First-principles data

Compound & Space group & System & Theory & Remark & Result & measured \\
\hline
YGa$_2$AlN$_4$ & Pmm2 & - & r2SCAN & - & ΔE$_f$ -1.03 eV per atom & - \\
LaCu$_2$Zn$_2$ & I4/mmm & - & r2SCAN+D3(BJ) & - & electronic DOS in a window of about ±0.4 eV centered on the Fermi energy 0.622 states/eV per atom & - \\
TiV$_2$C$_2$(11$\bar{2}$0) & R$\bar{3}$m & film 5.9 angstroms in thickness & r2SCAN & - & average distance from each atom to its closest neighbor 1.954 angstrom; z$_{max}$ − z$_{min}$ of the slab's atomic positions 4.484 angstrom; shortest interatomic distance 1.874 angstrom & - \\
Sr$_2$SnO$_4$ & P4$_2$/ncm & point defect Se$_{O}$ (site 1 of 3), substitution level 1/16 & DSH & - & calculated widest gap in the density of states around E$_F$ 4.294 eV; calculated energy gap between occupied and unoccupied states 4.294 eV & undoped Sr2SnO4 (Cmce): optical gap = 4.6 eV (roughly, at an unstated temperature, by optical absorption) \\
Ba$_2$CaPt$_7$Al$_2$ & C2/m & point defect Cd$_{Al}$, substitution level 1/6 & optB88-vdW & - & electronic DOS in a window of about ±0.4 eV centered on the Fermi energy 0.410 states/eV per atom & - \\
ordered Hf$_{0.25}$Ti$_{1.75}$N & Imm2 & - & MACE-MPA-0 (machine-learned potential) & - & average volume per atom 12.8 Å³/atom & - \\
CaPb2Te3 & P-3m1 & (11-20) surface, 11.3 Å film & HSE06 & - & calculated energy gap 1.30 eV & - \\
NaLaSe$_2$(10$\bar{1}$0) & R$\bar{3}$m & film 12.5 angstroms in thickness & PBEsol & - & calculated E$_g$^dir 1.718 eV & - \\
K2Li2RhO4 & C2/m & Na substituting for Li, 12.5% Na & PBEsol & - & net spin magnetic moment per cell 4 μ_B; largest atomic spin magnetic moment 0.588 μ_B & - \\
CuNO$_3$ & R$\bar{3}$c & point defect Si$_{N}$, substitution level 1/8 & PBEsol & - & net spin magnetic moment per cell 0.996 μ_B; largest atomic spin magnetic moment 0.133 μ_B & - \\
NbTe$_4$(100) & P4/mcc & film 19.5 angstroms in thickness & HSE06 & - & surface energy σ 0.12 J m⁻² & - \\
SbAsTe3 & C2/m & - & rVV10 & without LO-TO splitting & highest Γ-point phonon frequency 172 1/cm & - \\